First-principles data

Calculations on AuGeTe4 in C2/m (-1.2% biaxial strain in the (010) plane) with MACE-MPA-0 (machine-learned potential) yield a lowest optical phonon frequency at Γ (imaginary shown as negative) of -37.99 cm⁻¹. As measured, unstrained Pt2Si (I4/mmm) has a volume of 15.49 Å³/atom (diffraction). With PBEsol, we obtain for Pt2Si in I4/mmm (+2% uniaxial strain along [001]) a cell volume per atom of 15.4 Å³ per atom. Calculations on MgPb4S3Se2 in I4mm with optB88-vdW yield an E_f of -0.82 eV per atom. Calculations on TiSrN2 in P4/nmm with r2SCAN yield a cell volume per atom of 14.6 Å³ per atom. Calculations on ordered Sn0.5Si0.5P in I-42d with HISS yield a calculated band gap of 0.00 eV. With PBEsol, we obtain for CuZn3 in I4/mmm a lowest optical phonon frequency at Γ (imaginary shown as negative) of 140.0 cm⁻¹. Calculations on ScTiZr6Cu4 in I4mm with r2SCAN yield a density ρ of 6.611 g/cm3, a ⟨d_NN⟩ of 2.813 Å, an a-axis lattice constant of 4.483 Å, a lattice parameter c of 22.35 Å, an average distance d_avg from Sc to the 13 nearest atoms of 3.014 Å and an average distance d_avg from Ti to the 13 nearest atoms of 3.015 Å. Calculations on BeO (beryllium monoxide) in I4/m (+4.5% biaxial strain in the (001) plane, other dimensions held) with Tersoff (force field) yield a strain energy of 39.21 meV per atom and a mean in-plane stress σ_∥ (positive = tensile) of 13.67 GPa. With PBEsol, we obtain for Y2ZnPt3 in R-3m (on the lattice of Y2ZnNi3) a lowest optical phonon frequency at Γ (imaginary shown as negative) of 52.25 cm⁻¹. Calculations on CsInTe in P3m1 with AK13 yield a conduction-band effective mass of 0.46 m₀. With PET-OMat-S (machine-learned potential), we obtain for ordered HgS0.375Se0.125Te0.5 in P3m1 a C44 of 9.94 GPa, a Poisson's ratio (Voigt–Reuss–Hill average) of 0.362, a polycrystalline longitudinal elastic wave velocity v_l of 2.729 km/s, a S-wave velocity of the polycrystalline material of 1.271 km/s and a Debye temperature from elastic constants of 133.7 K. With PBEsol, we obtain for BiLiS2 in R-3m (+1.5% biaxial strain in the (0001) plane) a strain energy of 3.031 meV per atom and a mean in-plane stress σ_∥ (positive = tensile) of 1.561 GPa. With PBEsol, we obtain for RbZnP in P-6m2 (remark: without LO-TO splitting) an ω_max(Γ) of 319 cm⁻¹. Calculations on Cu2Ni6C in Fm-3m with PET-OMat-S (machine-learned potential) yield a Voigt–Reuss–Hill shear modulus of 72.36 GPa, a VRH Young's modulus of 193.5 GPa, a C11 of 268.4 GPa, a C12 of 162.2 GPa, a C44 of 89.01 GPa and a Poisson's ratio (Voigt–Reuss–Hill average) of 0.337. Calculations on RbLiSnCl6 in P312 (at 1 GPa) with r2SCAN+D3(BJ) (remark: without LO-TO splitting) yield an ω_max(Γ) of 334 cm⁻¹. With PBEsol, we obtain for Ba3N2 (tribarium dinitride) in R-3c a cell volume per atom of 25.4 Å³ per atom. With r2SCAN+rVV10, we obtain for ordered HgSn0.5Si0.5As2 in I-4 (-1% biaxial strain in the (001) plane) a strain energy of 1.253 meV per atom and a mean in-plane stress σ_∥ (positive = tensile) of -0.787 GPa. Calculations on BiAgMg in P4/nmm with PET-MAD-S 1.6 (machine-learned potential) yield an E_f of -0.14 eV per atom. Experimentally, unstrained SrO (Fm-3m) has a band gap of 5.8 eV. With CAM-B3LYP, we obtain for SrO (strontium monoxide) in P6_3mc (on the lattice of BaO) a calculated band gap of 6.36 eV. With r2SCAN, we obtain for ScZrTi2P2 in I4mm an average DOS within approximately ±0.2 eV of the Fermi level of 0.673 states/eV per atom. With PBEsol, we obtain for Cd2Zr in Fddd (on the lattice of ZrSn2) an average DOS within approximately ±0.2 eV of the Fermi level of 1.161 states/eV per atom, a direction-averaged ω_p of 3.363 eV and a direction-averaged ρλ of 14.12 10⁻¹⁶ Ω m². Calculations on PtAuScMg in P4mm with r2SCAN yield an E_f of -0.95 eV per atom. Measurements on CaHfF6 (Fm-3m) find a = 8.462 Å (ordered ReO3 type, cubic, 298 K). With HSE06, we obtain for CaHfF6 in Fm-3m a density ρ of 3.554 g/cm3, a ⟨d_NN⟩ of 2.036 Å, an a-axis lattice constant of 8.534 Å and an average Hf-site bond length (6 nearest neighbors) of 2.004 Å. Calculations on ScZrN2 in P4/mmm (-1.5% uniaxial strain along [110]) with optB88-vdW yield an average DOS within approximately ±0.2 eV of the Fermi level of 0.226 states/eV per atom, a mean Fermi speed of 8.564 10⁵ m/s, a strain energy of 4.058 meV per atom and a longitudinal stress in uniaxial tension (+) or compression (−) of -7.345 GPa. Calculations on Zn8Cd in I4/mmm with PBEsol (remark: without LO-TO splitting) yield an ω_max(Γ) of 167 cm⁻¹. Calculations on alpha-AuTi with N12 yield an E_f of -0.39 eV per atom. With r2SCAN+rVV10, we obtain for PdSiS4 in C2/m a calculated band gap of 0.72 eV. Calculations on Zr3S3Se2Te in Cm (+0.75% biaxial strain in the (001) plane) with rVV10 yield a strain energy of 0.878 meV per atom and a mean in-plane stress σ_∥ (positive = tensile) of 0.841 GPa. With HSE06, we obtain for PtZnSb in F-43m (remark: without LO-TO splitting) an ω_max(Γ) of 150 cm⁻¹. Calculations on Sn2SSe3 in P-1 with r2SCAN+rVV10 yield a lowest optical phonon frequency at Γ (imaginary shown as negative) of 61.99 cm⁻¹. With LDA (VWN), we obtain for Pt3Ta in Pm-3m (on the lattice of TaRu3) an average DOS within approximately ±0.2 eV of the Fermi level of 1.180 states/eV per atom and a mean Fermi speed of 2.777 10⁵ m/s. Calculations on Au4GeBi2S in I4/mmm with PBEsol yield an average DOS within approximately ±0.2 eV of the Fermi level of 0.393 states/eV per atom.